Calculated properties

anatase HfO2 in #141, (0 0 1) facet, 5.3 Å film / GGA-PBE / E_vac − E_VBM 5.85 eV
O2Sn in #152, (0001) facet, 8.3 Å film / GGA-PBEsol / E_vac − E_VBM 7.39 eV; vs lab value: O2Sn (rutile, P42/mnm): ionisation energy = 8.5 eV
anhydrite II (CaO4S), (1 0 0) facet, 7.0 Å film / GGA-PBEsol / E_vac − E_VBM 7.51 eV
SrCd2As2 in P-3m1, (0001) surface, 14.7 Å film / revTPSS / E_vac − E_VBM 4.05 eV
GaInSe2 in #186, nanosheet, 2 layers / DFT-LDA (remark: doubtful) / E_vac − E_VBM 5.54 eV
B1 AlN, (0 0 1) facet, 12.2 Å film / r²SCAN / E_vac − E_VBM 4.92 eV; vs lab value: AlN (P63mc): ionisation energy = 9.5 eV (air-exposed epitaxial film, unchanged after sputter and anneal, synchrotron ARUPS)
InN, (110)-oriented slab, about 11 Å thick, with B for the outermost In / GGA-PBEsol / E_vac − E_VBM 6.02 eV
rutile O2Ti, (1 1 0) facet, 12.9 Å film / r2SCAN+rVV10 / E_vac − E_VBM 7.72 eV; vs lab value: ionisation energy = 8 eV ((110) face)
PbSnO2 in Pmma, sheet, 2 layers / revTPSS / E_vac − E_VBM 4.21 eV
BeLiP in #129, (1 0 0) facet, 5.4 Å film / GGA-PBE / E_vac − E_VBM 4.49 eV
MgO3Ti, (0001)-oriented slab, about 9 Å thick, with Sn for the outermost Mg / HSE03 / E_vac − E_VBM 6.36 eV
diamond-cubic Ge in Fd-3m, (111) surface, 16.6 Å film, hydrogen-capped / HSE03 / E_vac − E_VBM 4.63 eV
AuCuIn2O4 in #12, (0 1 0) facet, 5.0 Å film / PBE+D3(BJ) / E_vac − E_VBM 4.55 eV
pyrite-type Se2Zn, (1 1 0) facet, 4.4 Å film / GGA-PBE / E_vac − E_VBM 5.24 eV
CdSeSnTe in #160, (11-20) facet, 6.5 Å film / GGA-PBE / E_vac − E_VBM 4.92 eV
AlAs2Ga2P in #8, (0 1 0) facet, 7.9 Å film / GGA-PBEsol / E_vac − E_VBM 5.24 eV